crystal; symmetry; case; measured; method; remark; result
ilmenite-type CaSnO3; -; -; -; HSE06@PBE; -; calculated direct gap Eg,dir 5.021 eV
HfZr3Se8; Pm; -; -; PBEsol; -; E_f -1.3 eV per atom
BaPbTi2O6; Amm2; -; -; PBE; -; "density 6.695 g/cm3; nearest-neighbor distance averaged over all atoms 2.026 Å; lattice parameter a 7.891 Å; cell parameter along the b axis 5.752 Å; lattice parameter c 5.862 Å; Pb-site bond length averaged over the 5 nearest neighbours 2.600 Å"
8H-SiC; -; biaxially strained by +2% in the (0001) plane; unstrained SiC (8H, P63mc): band gap 2.86 eV (indirect, exciton gap); PBEsol; -; calculated E_gap 1.6 eV
ordered Cd0.2Mg0.8O; I-4m2; biaxially strained by +0.8% in the (001) plane; -; PBEsol; -; CBM effective mass 0.34 mₑ
SnGe; I-4m2; at 2 GPa; -; r2SCAN; -; "mean density of states in a window of roughly ±0.2 eV centred on EF 0.391 states/eV per atom; average Fermi velocity 13.13 10⁵ m/s"
GaAl2Sb3; I-4m2; [001] axis strained uniaxially by -0.5%; -; PBEsol; -; CBM effective mass 0.07 mₑ
WTiNb2O8; Pm; +1% uniaxial strain along [001], other dimensions held; -; PET-OMat-S (machine-learned potential); -; "elastic strain energy 1.053 meV/atom; applied uniaxial stress (σ > 0 for tension) 2.824 GPa"
BaZrO2Se; P4/mmm; -; -; PBE; -; mean atomic volume 20 Å³ per atom
Na3SI; Pm-3m; -; -; r2SCAN+D4; -; CBM effective mass 0.30 mₑ
WS2; P6_3/mmc; uniaxially strained by +3% along [11-20], zero transverse strain; -; PBE0; doubtful: it includes the strain energy of another functional's geometry; elastic strain energy 12.22 meV/atom
SnMgO2; P4/nmm; -; -; PBE; -; E_f -1.7 eV per atom
Ni3Sn4; C2/m; -; -; rSCAN; -; mean density of states in a window of roughly ±0.2 eV centred on EF 0.370 states/eV per atom
Co3Mn2S2; R-3m; -; -; PBEsol; -; "lattice parameter a 5.024 Å; lattice parameter c 11.94 Å; density 6.696 g/cm3; nearest-neighbor distance averaged over all atoms 2.214 Å; minimum first-shell coordination distance d_min of Mn 2.432 Å; first-shell Mn bond distance (max.) 2.512 Å"
AgGaSeTe; Fmmm; -; -; PBEsol; -; mean density of states in a window of roughly ±0.2 eV centred on EF 0.057 states/eV per atom
LaSc2FeO6; R3; -; -; PBE; -; mean atomic volume 13 Å³ per atom
Sr2H2ClBr; P4mm; 12 GPa; -; PET-OMAD-S (machine-learned potential); -; lowest optical phonon frequency at Γ (imaginary shown as negative) 110.6 cm-1
Gd2Co15Ni2; R-3m; -; -; PBE+U; -; "lattice parameter a 8.342 Å; lattice parameter c 12.07 Å"
Ca3ZnF8; Cmmm; -; -; SevenNet-l3i5 (machine-learned potential); -; K0 71 GPa
lonsdaleite Ge; -; -; Ge (Fd-3m): volume 22.63 Å³/atom (diffraction); PBE; -; mean atomic volume 25 Å³ per atom
CSi2; P-3m1; -; -; PET-MAD-S 1.6 (machine-learned potential); -; K0 133 GPa
ordered Hf0.25Zr0.5Ti0.25O2; I-4; -; -; MACE-MPA-0 (machine-learned potential); -; E_f -3.5 eV per atom
Ba2ZrMoO6; Fm-3m; uniaxially strained by -3.6% along [111], zero transverse strain; -; LDA; -; "mean density of states in a window of roughly ±0.2 eV centred on EF 0.357 states/eV per atom; elastic strain energy 17.69 meV/atom; applied uniaxial stress (σ > 0 for tension) -12.37 GPa"
L10 NiCu; P4/mmm; -; -; LDA; -; E_f 0.1 eV per atom